- Zn2Hg2CdTe5 (R3m): DFT (PBEsol) average volume per atom 31.7 Å3/atom
- TiZr3O (Pm-3m): WC average volume per atom 17.5 Å3/atom
- HgMgTe2 (P3m1), external pressure of 2 GPa: DFT (r2SCAN) average volume per atom 33.1 Å3/atom
- AuMoZr2 (P4/mmm): r2SCAN+SOC average volume per atom 19.1 Å3/atom
- MgCd3Se4 (Pmm2): PET-MAD-S 1.6+D3(BJ) (machine-learned potential) average volume per atom 27.7 Å3/atom
- MgSnHg2S4 (I-42m): DFT (r2SCAN) average volume per atom 26.8 Å3/atom
- K2TeBr4I2 (I4/m): PET-OMat-S (machine-learned potential) average volume per atom 40.2 Å3/atom
- LuOBr (lutetium oxybromide) (P4/nmm): PET-MAD-S 1.6+D3(BJ) (machine-learned potential) average volume per atom 19.1 Å3/atom; vs measured: volume 19.73 Å³/atom (293 K, diffraction)
- tetragonal lead titanate (P4mm), uniaxially strained by -2% along [100]: DFT (PBEsol) average volume per atom 12.9 Å3/atom; vs measured: unstrained PbTiO3 (P4mm): volume 12.63 Å³/atom (diffraction)
- B5N2P2As (I-4m2), uniaxially strained by -1% along [001]: hybrid DFT (HSE06) average volume per atom 9.4 Å3/atom
- AlGa2AuBa (I-4m2): DFT (LDA) average volume per atom 21.3 Å3/atom
- Sc2InYN4 (P4mm): hybrid DFT (HSE06) average volume per atom 12.5 Å3/atom
- Sr5SSe4 (I4/mmm), at 1 GPa: MACE-MPA-0 (machine-learned potential) average volume per atom 29.9 Å3/atom
- PdNi2Cr (P4/mmm): DFT (PBEsol) average volume per atom 11.9 Å3/atom
- InGa5As6 (P31m), +3% uniaxial strain along [11-20]: MACE-MPA-0 (machine-learned potential) average volume per atom 25.1 Å3/atom
- RuRhP (F-43m): PET-OMAD-S (machine-learned potential) average volume per atom 13.7 Å3/atom
- SnCo2Ti (I4/mmm): DFT (r2SCAN) average volume per atom 13.9 Å3/atom; vs measured: SnCo2Ti (Fm-3m): volume 14.02 Å³/atom (diffraction)
- ZnLaSi (P-6m2), under biaxial strain of +2% in the (0001) plane: hybrid DFT (HSE06) average volume per atom 23.3 Å3/atom
- Ni5Ti (Cmmm): SOGGA average volume per atom 10.9 Å3/atom
- GeSe2 (germanium diselenide) (I-42d): PET-MAD-S 1.6 (machine-learned potential) average volume per atom 28.0 Å3/atom
- Ba3V2O8 (R-3m), at 4 GPa: DFT (PBEsol) average volume per atom 14.8 Å3/atom; vs measured: Ba3V2O8 (R-3m) at ambient pressure: volume 15.79 Å³/atom (diffraction)
- Be2Zn2S3Se (Pm): DFT (r2SCAN) average volume per atom 17.6 Å3/atom
- Nb2MgCaB8 (Immm): r2SCAN+SOC average volume per atom 10.0 Å3/atom
- Al2AuAgS4 (I-4): DFT (PBEsol) average volume per atom 20.5 Å3/atom